Lu6WO12 [R-3, #148]
functional: DFT-r2SCAN
D_calc: 9.674 g/cm^3
mean nearest-neighbour distance: 2.071 Å
length of lattice vector a: 9.630 Å
lattice constant c: 9.141 Å
⟨d_NN⟩ (Lu site, 6-fold coordination): 2.246 Å
measured: a = 9.618, c = 9.145 Å

MgLaPd [P-62m, #189]
functional: DFT-r2SCAN
electronic DOS in a window of about ±0.2 eV centered on the Fermi energy: 0.703 states/eV per atom

TaMnPd6 [P-6m2, #187]
functional: DFT-PBEsol
net magnetization: 0.53 μB/atom

CaPt2ZnSn [P4/nmm, #129]
functional: r2SCAN+D3(BJ)
heat of formation: -0.75 eV per atom

Ca3Mg2Cu2P4 [P-3m1, #164]
functional: EV93
effective mass of electrons: 0.69 mₑ

BaMg2LaCu [P4/mmm]
functional: LDA (VWN)
computed bandgap: 0.00 eV

Mg2Ag3PdAl4 [P1, #1], +0.8% [100] uniaxial strain
functional: DFT-r2SCAN
average volume per atom: 17.1 A^3/atom

HfPdAg [I4mm, #107], -0.5% [110] uniaxial strain
functional: vdW-DF2
electronic DOS in a window of about ±0.2 eV centered on the Fermi energy: 0.463 states/eV per atom
average electron speed at the Fermi level: 4.763 10⁵ m/s
energy difference ΔE with respect to the unstrained lattice: 0.261 meV atom⁻¹
σ_uniaxial (tensile > 0): -0.879 GPa

Ca6SO2I6 [P-31m, #162]
functional: vdW-DF-cx
hole effective mass (harmonic mean over directions): 0.549 mₑ
Hill shear modulus: 15.82 GPa
aggregate Young's modulus Y (VRH): 40.26 GPa
C11: 66.42 GPa
C12: 27.56 GPa

MnSO4 [Cmcm]
functional: DFT-PBEsol
highest spin magnetic moment among all atomic sites: 4.082 μB
measured: ordered moment = 4.8 μB (for Mn, at 4.2 K, by neutron diffraction, on a polycrystal)

RhSnTe [P21/c], at 1.5 GPa
functional: DFT-HSE06
length of lattice vector a: 6.649 Å
unit-cell parameter b: 6.580 Å
lattice constant c: 6.740 Å
D_calc: 8.867 g/cm^3
mean nearest-neighbour distance: 2.607 Å
shortest Rh–neighbor distance in the first coordination shell: 2.587 Å

Fe4Cu3Pt2 [Imm2]
functional: DFT-PBEsol
heat of formation: -0.01 eV per atom

Zr2CuAs2 [P63/mmc]
functional: PET-OMat-S (machine-learned potential)
B_0: 120 GPa

HfNbS4 [P-3m1, #164]
functional: rVV10
average volume per atom: 21.3 A^3/atom

YbPd3B [Pm-3m, #221]
functional: HISS
electronic DOS in a window of about ±0.2 eV centered on the Fermi energy: 0.594 states/eV per atom

Bi3SbSeTe5 [R3m, #160], (0001) biaxial strain, ε = +1%
functional: HSE06+D3
computed bandgap: 0.70 eV

ZrNb3C2P2 [P3m1, #156]
functional: vdW-DF3-opt1
average volume per atom: 13.9 A^3/atom

AuCuFe2O4 [P-6m2, #187], in the AgCuFe2O4 lattice
functional: LDA+U
remark: doubtful: a control may not isolate what it is meant to, or may not be quite as described
net magnetization: 1.24 μB/atom

YIrIn [C2/m, #12]
functional: PET-OMat-S (machine-learned potential)
remark: doubtful: it relaxed to a cell whose proportions differ from the given one's by over 8%
average volume per atom: 22.9 A^3/atom

SrMgLiSi2 [P4_2/mmc, #131], in the SrMgZnSi2 lattice
functional: DFT-PBEsol
B_0: 59 GPa

Ni5Si3 [Cmmm]
functional: DFT-PBEsol
average volume per atom: 10.7 A^3/atom

BAl3N2As2 [Cmm2, #35]
functional: DFT-PBEsol
heat of formation: -0.41 eV per atom

BiNb2Te3 [P-3m1, #164], in the BiSb2Te3 lattice
functional: DFT (LDA)
computed bandgap: 0.00 eV

C14H4S12 [P-1, #2], (010) biaxial strain, ε = +2.4%
functional: DFT (LDA)
computed minimum direct band gap: 1.069 eV

Sr3MgO4 [Pm-3m]
functional: MACE-MPA-0 (machine-learned potential)
heat of formation: -2.65 eV per atom

Na3AlF6 [I4/mmm, #139], under 15 GPa
functional: AM05
computed minimum direct band gap: 5.889 eV

Rb2PbCd2Se4 [C2/m, #12]
functional: mBJ
median optical excitation energy: 5.237 eV

HgGe2O5 [P-1, #2]
functional: DFT-PBEsol
average volume per atom: 11.8 A^3/atom

Pb3CdSnTe5 [R3m, #160], R3m atomic arrangement with 21% mixed pairs
functional: PET-MAD-S 1.6 (machine-learned potential)
heat of formation: -0.45 eV per atom

SnTeS4 [P2/m, #10], +4.5% shear deformation between [100] and [010]
functional: r2SCAN+D3(BJ)
effective mass of electrons: 0.43 mₑ

LaFCl2 [R3m, #160], under 4 GPa
functional: r2SCAN+D3(BJ)
remark: doubtful: two programs disagree under rev-vdW-DF2
effective mass of electrons: 1.54 mₑ

Ta2NbGe2 [P4/mbm, #127]
functional: DFT-PBEsol
C33: 293.9 GPa
C44: 132.6 GPa
Poisson's ratio (Voigt–Reuss–Hill average): 0.285
longitudinal sound velocity v_l (polycrystalline): 5.231 km s⁻¹
shear sound speed (polycrystalline): 2.866 km s⁻¹
θ_D from elastic constants: 375.1 K